First-principles data

[r2SCAN] CaV2O4 [I41/amd]: largest atomic spin magnetic moment = 1.604 μ_B [lab value: CaV2O4 (antiferromagnetic low-temperature phase, P21/c): ordered moment = 1.06 μB (for V, neutron powder diffraction)]
[PBEsol] AuCoF6, 2D form: largest atomic spin magnetic moment = 2.825 μ_B
[WC] Cs4RhO4 [C2/m]: largest atomic spin magnetic moment = 1.413 μ_B
[SCAN+rVV10] Na3Li2RuO4 [C2]: largest atomic spin magnetic moment = 2.231 μ_B
[r2SCAN] KMnF6 [R-3m]: largest atomic spin magnetic moment = 2.126 μ_B
[HSE06] Rh4CoNi5 (100) surface [C2/m], 19.1 Å slab: largest atomic spin magnetic moment = 2.361 μ_B
[LDA+U] Ni2PtF8 (001) surface [C2/m], 4.2 Å slab (remark: not the ground state): largest atomic spin magnetic moment = 1.768 μ_B
[r2SCAN] CsCrI3 [Pbcn]: largest atomic spin magnetic moment = 3.816 μ_B [lab value: CsCrI3 (β, Pbcn): ordered moment = 3.16 μB (for Cr, 1.2 K, neutron diffraction)]
[MGGAC] Sc5RhIn4 [P4/mmm]: largest atomic spin magnetic moment = 0.001 μ_B
[HSE06+D3(BJ)] PVS4 [C2/m]: largest atomic spin magnetic moment = 1.753 μ_B
[r2SCAN+D3(BJ)] KVS2O8 [C2/m]: largest atomic spin magnetic moment = 1.665 μ_B
[r2SCAN] MoInO4 [Cmmm], (010) surface, 10.2 Å film: largest atomic spin magnetic moment = 0.676 μ_B
[r2SCAN] K2MnH6 (110) surface [Fm-3m], 11.4 Å slab: largest atomic spin magnetic moment = 2.567 μ_B
[r2SCAN] PbFCl-type NdSF: largest atomic spin magnetic moment = 2.711 μ_B
[AM05] La2FeAlO6 [I4/m] (remark: not the ground state): largest atomic spin magnetic moment = 3.984 μ_B
[HSE06] Ba3NbFe2O9 [P-3m1]: largest atomic spin magnetic moment = 3.927 μ_B